Crystal & Space group & Case & Method & Remark & Result & experiment \\
\hline
Y2ScN3 & P-3m1 & (10-12) surface & G0W0@r²SCAN, with the vacuum from r²SCAN & - & ionisation energy by G0W0 4.05 eV; electron affinity by G0W0 2.97 eV & - \\
Ag3CdSi2AsSe5 & P1 & no spin & r²SCAN+rVV10 & - & volume 25 Å³/atom & - \\
froodite (PdBi$_{2}$) & - & - & PBEsol & - & volume 25 Å³/atom & volume 24.95 Å³/atom (diffraction) \\
Li-Pt-Bi compound LiPt$_{2}$Bi$_{4}$ & R$\bar{3}$m & - & optB86b-vdW & - & barrier to sliding 13.29 meV/Å²; barrier to sliding, at the harder gap if there are two 13.29 meV/Å² & - \\
Ni6SiB2 & Immm & interstitial Li & r2SCAN & - & binding energy of one added Li atom -2.04 eV; voltage for one added Li atom -2.04 V; volume that one added Li atom takes up 10.0 Å³; change of the cell's net moment with one Li atom added 0.00 μB & - \\
Y6Cu2Ag & Immm & (011) surface & r²SCAN+rVV10 & - & surface energy 1.3 J/m2 & - \\
Hf-Pt-Bi compound Hf$_{6}$PtBi$_{2}$ & P$\bar{6}$2m & - & r2SCAN & - & volume 22 Å³/atom & - \\
Dy$_{5}$SiS$_{5}$ & C2/m & - & r2SCAN & - & volume 24 Å³/atom & - \\
aluminum selenide AlSe & R$\bar{3}$m & (0001) surface plane & HSE06, as a correction to r²SCAN+rVV10 & - & ionisation energy by HSE06 5.66 eV; electron affinity by HSE06 at the most stable face 3.93 eV & - \\
Ag2ZnGeTe4 & I-4 & Ga on Ge's site & a hydrogen-like model (on r²SCAN+rVV10's band mass) & a hydrogen-like estimate & defect's acceptor level, above the valence-band top 0.03 eV; defect's deepest level, from the nearer band edge 0.03 eV & - \\
lithium dysprosium selenide LiDySe$_{2}$ & R$\bar{3}$m & - & r²SCAN+rVV10 & - & density 5.97 g/cm³; energy above competing phases -64 meV/atom & - \\
BaSrNiWO$_{6}$ & F$\bar{4}$3m & - & r²SCAN+U & - & density 7.32 g/cm³; energy above competing phases 11 meV/atom & - \\